DFT results

According to PBE0, Zn2SiO4 (zinc orthosilicate) in R-3, #148 has an average volume per atom of 12.5 Å³/atom. When it is measured, the volume is 12.52 Å³/atom (diffraction).